Simulation summary

In the lab, MgTe (P63mc) shows a volume of 33.00 Å³/atom (diffraction). PBE+D3(BJ) predicts that MgTe (space group F-43m) has a mean atomic volume of 33.6 Å3/atom. SCAN gives AuFe (space group R-3m) a theoretical E_gap of 0.00 eV. PBE+D4 predicts that CdZnO2 (space group R3m) (+1% biaxial strain in the (11-20) plane) has a mean atomic volume of 14.4 Å3/atom. GGA-PBE predicts that PbAl₂BaO₆ (space group R32) has a ΔE_f of -2.13 eV/atom. r²SCAN gives GaHg (space group Aem2) (using the InGa cell parameters) an avg. NN distance r_NN of 2.685 Å and an average of the 7 shortest interatomic distances from the Hg site of 3.007 Å. MACE-MPA-0 (machine-learned potential) gives Al₄HfBa (space group F4̄3m) a B_0 of 75 GPa. PET-OMat-S (machine-learned potential) predicts that PtMn₃ (space group P6₃/mmc) (uniaxially strained by +4.5% along [11̄00], zero transverse strain) has an E_strain of 14.99 meV per atom and a σ (uniaxial, tension positive) of 8.909 GPa. In experiments on unstrained TaCu2KSe4 (Ama2), the volume is 25.52 Å³/atom (diffraction). r²SCAN gives TaCu₂KSe₄ (space group Ama2) (-1% biaxial strain parallel to (010)) a mean atomic volume of 26.0 Å3/atom. GGA-PBE gives body-centered cubic W a DOS within ~0.2 eV of E_F of 0.448 states/eV per atom and a mean Fermi speed of 8.171 10⁵ m/s. MACE-MPA-0 (machine-learned potential) gives Cd₃CTe (space group Pmmm) (remark: doubtful: it relaxed to a cell whose proportions differ from the given one's by over 8%) a B_0 of 51 GPa. HSE06@PBE predicts that PtCdCl₆ (space group R3̄m) has a theoretical E_gap of 3.01 eV. GGA-PBE gives Rh (space group Fm-3m) (at 5 GPa) a DOS within ~0.2 eV of E_F of 1.326 states/eV per atom and a mean Fermi speed of 6.006 10⁵ m/s.